Task: estimate the DFT-PBEsol result for Ti_Nb in sulvanite-type copper niobium sulfide (1 in 4).
Answer: lattice parameter a 5.416 angstrom, ⟨d_NN⟩ (dopant site, 4-fold coordination) 2.265 angstrom and relative change in volume per atom -0.292 %

Q: What does PBE+D3 give for Si2GeO6 [C222] (remark: doubtful: it includes the strain energy of another functional's geometry)?
A: The formation energy referenced to the P6222 phases of SiO₂ and GeO₂ is 3.740 meV/atom.

Task: estimate the DFT-PBE result for a (010)-oriented surface of orthorhombic CrVP₂ [Imm2] (9.4 Å film) (remark: doubtful).
Answer: WF 4.75 eV

Q: What does RPBE give for a (11-20)-oriented surface of trigonal Pb₂SnSe₃ [P-3m1] (8.5 Å film)?
A: The electron affinity χ is 3.49 eV.

Task: estimate the r2SCAN+D3(BJ) result for In_Sn in t-barium tetrafluorostannate (1 in 4).
Answer: theoretical largest spacing between adjacent energy levels near the Fermi level 1.633 eV and theoretical highest occupied to lowest unoccupied eigenvalue gap 1.055 eV

Task: estimate the SevenNet-l3i5 (machine-learned potential) result for the (10-10) surface of hcp Cu [P63/mmc] (10.9 Å film).
Answer: E_surf 1.45 J/m^2
As measured, Cu (Fm-3m) has a mean surface energy of 1.72 J/m² (polycrystal).

Task: estimate the DFT-PBE result for a (100)-oriented surface of tetragonal SrCuNiAs₂ [I-4m2] (6.2 Å film) (remark: doubtful: it includes the strain energy of another functional's geometry).
Answer: E_surf 0.86 J/m^2

Q: What does DFT-PBE give for the (010) surface of PtNiGe2 [Pmc21] (12.1 Å film)?
A: The density of states N(E) averaged over approximately E_F ± 0.2 eV is 0.529 states/eV per atom.

Task: estimate the LDA (VWN) result for a (001)-oriented surface of cubic tantalum [Im-3m] (4.9 Å film).
Answer: theoretical bandgap 0.00 eV
Measurements on bulk Ta (Im-3m) find a band gap of 0 eV (a metal, no gap).

Task: estimate the DFT-PBE result for tetragonal TiNi₂AuZn₂ [P4mm].
Answer: volume per atom 13.9 Å³/atom

Task: estimate the TPSS result for V_Si⁰ (site 2 of 3) in orthorhombic ordered W₀.₇₅Mo₀.₂₅Si₂ [Immm] (36-atom cell, from the pure elements) (remark: doubtful: it includes the strain energy of another functional's geometry).
Answer: energy of formation 3.12 eV

Task: estimate the DFT-PBEsol result for the (100) surface of TiVO4 [Pmn21] (5.6 Å film).
Answer: WF 4.75 eV

Task: estimate the DFT (LDA) result for a two-dimensional crystal of monoclinic ordered Sn₀.₅Ge₀.₅Sb₂Te₄ [P2/m] (1 layer).
Answer: electron affinity χ 4.23 eV

Task: estimate the DFT-PBE result for CuPt-ordered In₀.₅Ga₀.₅As (remark: doubtful: it includes the strain energy of another functional's geometry).
Answer: E_f -0.27 eV/atom

Task: estimate the DFT-PBEsol result for MnFeTi2O6 [R3].
Answer: lattice parameter a 5.036 angstrom and lattice constant c 13.82 angstrom

Q: What does DFT-r2SCAN give for Al_Ga in cubic Ag₃Ga [Pm-3m] (1 in 8)?
A: The substitutional energy is -0.17 eV.

Q: What does DFT-PBE give for the (001) surface of zabuyelite (Li2CO3) [C2/c] (5.8 Å film)?
A: The electron affinity χ is 1.02 eV.

Q: What does PBE0@PBE give for a two-dimensional crystal of monoclinic ordered GaSe₀.₅S₀.₅ [Cm] (2 layers)?
A: The theoretical bandgap is 3.22 eV.

Task: estimate the PET-OMat-S (machine-learned potential) result for the (110) surface of PdNiAg2 [Pmmm] (9.1 Å film).
Answer: E_surf 1.02 J/m^2

Task: estimate the SevenNet-l3i5 (machine-learned potential) result for Mn substituting for Ni in CoNiSi4 [R-3m] (1 in 4).
Answer: substitutional energy -0.25 eV

Task: estimate the MACE-MPA-0 (machine-learned potential) result for Ti3CoNi2GeSi2 [Pm].
Answer: E_f -0.75 eV/atom

Task: estimate the DFT-PBE result for tetragonal iron(II) oxide [P4₂/mmc] (remark: not the ground state).
Answer: lattice parameter a 2.795 angstrom, lattice constant c 5.201 angstrom, density 5.871 g/cm3, mean NN distance 1.909 angstrom and shortest interatomic contact 1.909 angstrom
When FeO (Fm-3m) is measured, the density is 5.75 g/cm³.

Task: estimate the r2SCAN+D3(BJ) result for HfZrS3Se [P3m1].
Answer: lattice parameter a 3.673 angstrom and lattice constant c 11.88 angstrom

Task: estimate the DFT-r2SCAN result for rhombohedral thallium arsenic selenide [R3m].
Answer: E_f -0.38 eV/atom

Q: What does DFT (LDA) give for a (100)-oriented surface of orthorhombic TaIrSi₂ [Pmn2₁] (4.1 Å film) (remark: doubtful: it includes the strain energy of another functional's geometry)?
A: The E_surf is 1.73 J/m^2.

Task: estimate the DFT-PBEsol result for orthorhombic Ta₂S₅ [Pmmn] (remark: without LO-TO splitting).
Answer: ω_max(Γ) 490 cm⁻¹

Task: estimate the MACE-MPA-0 (machine-learned potential) result for rhombohedral ordered In₀.₅Al₀.₅GaO₃ [R3].
Answer: G_Hill 84.92 GPa, VRH-averaged elastic modulus E 220.7 GPa, c11 334.8 GPa, c12 148.6 GPa, c13 103.7 GPa and c33 284.6 GPa

Task: estimate the PBE+D3(BJ) result for a (10-10)-oriented surface of NiAs-type SnCu (3.6 Å film).
Answer: E_surf 0.99 J/m^2

Q: What does DFT-PBE give for a (001)-oriented surface of B1 scandium nitride (6.8 Å film)?
A: The theoretical bandgap is 0.17 eV.
As measured, bulk ScN (Fm-3m) has a band gap of 0.9 eV.

Q: What does DFT (LDA) give for a sheet of WSe2?
A: The valence band maximum below the vacuum level is 5.34 eV.

Q: What does PET-OMat-S (machine-learned potential) give for Sn_Sc in trigonal Cu₂ScGaO₄ [P-3m1] (1 in 4)?
A: The substitutional energy is 6.28 eV.

Task: estimate the DFT-PBE result for V_Zr⁰ in trigonal Hf₂ZrC₃ [P-3m1] (24-atom cell, from the pure elements) (remark: doubtful: it includes the strain energy of another functional's geometry).
Answer: energy of formation 9.16 eV